With r²SCAN, we obtain for AsAuBa2 (space group Fm-3m) a cell volume per atom of 31.7 Å³ per atom.
Calculations on Cu2InNi2Sn (space group I4mm) with vdW-DF2 yield a cell volume per atom of 16.9 Å³ per atom.
With HSE06, we obtain for AgBr2Cs3 (space group I4/mmm) a cell volume per atom of 52.3 Å³ per atom.
Calculations on AlBaGaTe4 (space group P-42m) with N12 yield a cell volume per atom of 34.6 Å³ per atom.
With rVV10, we obtain for ordered InTe0.5Se0.5 (space group Cm) a cell volume per atom of 34.0 Å³ per atom.
With HSE06, we obtain for AgGe2LaRu2 (space group P4mm) a cell volume per atom of 19.3 Å³ per atom.
With PET-OMat-S (machine-learned potential), we obtain for MgCuPtAl (space group F-43m) a cell volume per atom of 14.7 Å³ per atom.
Calculations on Ir2CdGa (space group P4/mmm) with MACE-MPA-0 (machine-learned potential) (remark: doubtful: it relaxed to a cell whose proportions differ from the given one's by over 8%) yield a cell volume per atom of 15.6 Å³ per atom.
Calculations on V2MoCr (space group F-43m) with MS1 yield a cell volume per atom of 13.2 Å³ per atom.
As measured, CdK2O2 (Pbcn) has a volume of 19.20 Å³/atom (diffraction). Calculations on CdK2O2 (space group I4/mmm) with PBEsol+D3 yield a cell volume per atom of 20.1 Å³ per atom.
With r²SCAN+D3(BJ), we obtain for NiO4Pt (space group C2/m) a cell volume per atom of 10.7 Å³ per atom.
Calculations on ScAgZn2 (space group Fm-3m) with PBEsol yield a cell volume per atom of 16.0 Å³ per atom.
Calculations on AuInNi2Sn2 (space group P-4m2) with HSE06 yield a cell volume per atom of 18.8 Å³ per atom.
Calculations on PdPt5 (space group P4/mmm) with EAM (force field) yield a cell volume per atom of 15.0 Å³ per atom.
Calculations on zinc-blende AlP (space group F-43m) (-1.6% biaxial strain in the (111) plane) with LDA yield a cell volume per atom of 19.6 Å³ per atom.
With HSE06, we obtain for PdPtSn6Sr2 (space group Amm2) a cell volume per atom of 26.2 Å³ per atom.
With SCAN+rVV10, we obtain for RuZnZr2 (space group P4/mmm) a cell volume per atom of 17.7 Å³ per atom.
With SevenNet-l3i5 (machine-learned potential), we obtain for ordered Mg2Pd3Sb0.5As0.5 (space group C2/m) a cell volume per atom of 16.5 Å³ per atom.
Calculations on LiScAuTl (space group F-43m) with PET-OMat-S (machine-learned potential) yield a cell volume per atom of 18.9 Å³ per atom.
Calculations on AlBN2 (space group Pm) (biaxially strained by +0.75% in the (100) plane) with r²SCAN+rVV10 yield a cell volume per atom of 9.5 Å³ per atom.
Calculations on MoTaW2 (space group Immm) with PBEsol yield a cell volume per atom of 16.0 Å³ per atom.
Calculations on BiCaHMg (space group P4/nmm) with LDA+SOC yield a cell volume per atom of 20.4 Å³ per atom.
With PET-OMat-S (machine-learned potential), we obtain for Pt3VY2 (space group R-3m) a cell volume per atom of 18.6 Å³ per atom.
Calculations on CrB-type ScSi with OFR2 yield a cell volume per atom of 17.9 Å³ per atom.